[GGA-PBEsol] rhombohedral Si5Ge2Sn3 in R3m, No. 160, at 6 GPa: change in volume = -7.402 %
[PET-OMat-S+D3(BJ) (machine-learned potential)] Sc2InAlN4 in C2/m, +1.5% shear strain between [100] and [010]: energy relative to the unstrained cell = 0.712 meV/atom, shear stress = 1.412 GPa
[GW (G0W0@PBE)] tetragonal HfZrO4 in P-4m2, No. 115: theoretical band gap = 5.92 eV
[GGA-PBE] monoclinic La2ScInO6 in P2_1/c, No. 14: volume = 14.0 Å³ per atom
[PET-MAD-S 1.6 (machine-learned potential)] orthorhombic Ag11CuSn4 in Pmm2, No. 25, biaxially strained by -2.4% in the (001) plane: volume = 18.2 Å³ per atom
[GGA-PBEsol] cubic BaO in Fm-3m, No. 225, in the SrO lattice (remark: doubtful): mean electronic relative permittivity = 4.614, long-wavelength refractive index (mean over directions) = 2.148; vs experiment: unstrained BaO (rock-salt, Fm-3m): electronic permittivity 3.8, refractive index 1.98 (at 589 nm)
[GGA-PBEsol] CaCd2P2 in P-3m1, +2% biaxial strain in the (0001) plane: electron effective mass = 0.16 electron masses
[GGA-PBE] Sr2TiNbO6 in P4/mmm, +1.5% biaxial strain in the (001) plane: volume = 13.1 Å³ per atom
[DFT-LDA] cubic Ta in Im-3m, No. 229: density of states within about 0.2 eV of the Fermi level = 1.319 states/eV per atom, mean Fermi velocity = 6.131 10⁵ m/s
[GGA-PBE] LiAg3Cl4 in C2/m, +3% biaxial strain in the (001) plane, other dimensions held (remark: doubtful): hole mass (harmonic mean over directions) = 1.119 m_e
[PET-OMat-S (machine-learned potential)] trigonal Mn3HgSTe3 in P3m1, No. 156: lowest optical phonon at the zone centre (negative if imaginary) = 22.45 cm⁻¹
[GGA-PBEsol] YB3O6 in Ibam, +1.2% biaxial strain in the (100) plane: hole mass (harmonic mean over directions) = 2.147 m_e, energy relative to the unstrained cell = 3.380 meV/atom, mean in-plane stress, positive in tension = 4.540 GPa
[DFT-LDA] marcasite FeS2, biaxially strained by +2% in the (001) plane: longest distance from Fe to its first shell of neighbours = 2.220 Å, strain normal to the (001) plane = -1.056 %
[GGA-PBE] trigonal Ni2Ag3 in P-3m1, No. 164: largest spin moment on one atom = 0.125 μB
[r2SCAN meta-GGA] orthorhombic PbMgSSe in Pmm2, No. 25: electron effective mass = 0.44 electron masses
[PBEsol+D3] MgZnO2 in I41/amd, -0.5% uniaxial strain along [100]: volume = 9.4 Å³ per atom
[revTPSS] tetragonal VMoN2 in P4/mmm, No. 123, at 6 GPa (remark: doubtful): magnetic moment = 0.13 μB per atom
[MACE-MPA-0 (machine-learned potential)] rhombohedral Sn3SiO8 in R-3, No. 148: shear modulus (Hill average) = 113.6 GPa, Young's modulus (Hill average) = 293.1 GPa, elastic constant C11 = 417.9 GPa, elastic constant C12 = 174.2 GPa, elastic constant C13 = 119.1 GPa, elastic constant C33 = 440.4 GPa
[GGA-PBEsol] hexagonal AgInSb2 in P-6m2, No. 187 (remark: doubtful): density of states within about 0.2 eV of the Fermi level = 0.493 states/eV per atom
[GW (G0W0@PBEsol)] rhombohedral LaYAl2O6 in R32, No. 155: theoretical band gap = 6.91 eV
[MACE-MPA-0 (machine-learned potential)] orthorhombic FeCo2Ni in Pmm2, No. 25: lowest optical phonon at the zone centre (negative if imaginary) = 102.3 cm⁻¹
[DFT-LDA] trigonal Hf5NbN6 in P-3m1, No. 164: density of states within about 0.4 eV of the Fermi level = 0.304 states/eV per atom
[MACE-MPA-0 (machine-learned potential)] rhombohedral Li2PtPdZn4 in R-3m, No. 166: elastic constant C44 = 23.16 GPa
[PBE+U] monoclinic LiTlCr4O9 in C2/m, No. 12: magnetic moment = 0.53 μB per atom
[rev-vdW-DF2] orthorhombic TaW in Cmmm, No. 65, (001) plane strained biaxially by +2.4%, remaining dimensions unchanged: lowest optical phonon at the zone centre (negative if imaginary) = 135.3 cm⁻¹
[r²SCAN+rVV10] hexagonal ThAl2 in P6/mmm, No. 191, -1.2% [0001] uniaxial strain: volume = 23.1 Å³ per atom; vs experiment: unstrained ThAl2 (P6/mmm): volume 23.13 Å³/atom (diffraction)
[r2SCAN meta-GGA] trigonal GeBi2Sb2Te7 in P-3m1, No. 164, +3% [11-20] uniaxial strain: theoretical band gap = 0.25 eV
[GGA-PBE] MnFe2Co in P2/m, +2% biaxial strain in the (001) plane, other dimensions held: mean distance to the nearest neighbour = 2.447 Å, shortest distance from Fe to its first shell of neighbours = 2.436 Å, longest distance from Fe to its first shell of neighbours = 2.509 Å
[r2SCAN meta-GGA] Cu6AlGe in Pmm2, +1% biaxial strain in the (100) plane: volume = 12.4 Å³ per atom
[HSE06@PBE] monoclinic Mg2GaAl3O8 in C2/m, No. 12, (100) plane strained biaxially by -2.4%, remaining dimensions unchanged: theoretical band gap = 5.99 eV
[GGA-PBE] monoclinic TaMo7 in C2/m, No. 12: volume = 16.1 Å³ per atom
[MS2] hexagonal In2GaAlO6 in P-6m2, No. 187, at 3 GPa: theoretical smallest direct gap = 2.234 eV